HgTe (F-43m) / HSE / volume: 35.4 Å³/atom; vs experimental value: volume = 33.70 Å³/atom (diffraction)
LuNiSi3 (Cmmm) / DFT-LDA / volume: 15.0 Å³/atom
B1 NaH / HSE / volume: 13.9 Å³/atom; vs experimental value: volume = 14.53 Å³/atom (diffraction)
wadeite-type K2Si4O9 / r²SCAN+D3 / volume: 11.9 Å³/atom; vs experimental value: volume = 12.00 Å³/atom (diffraction)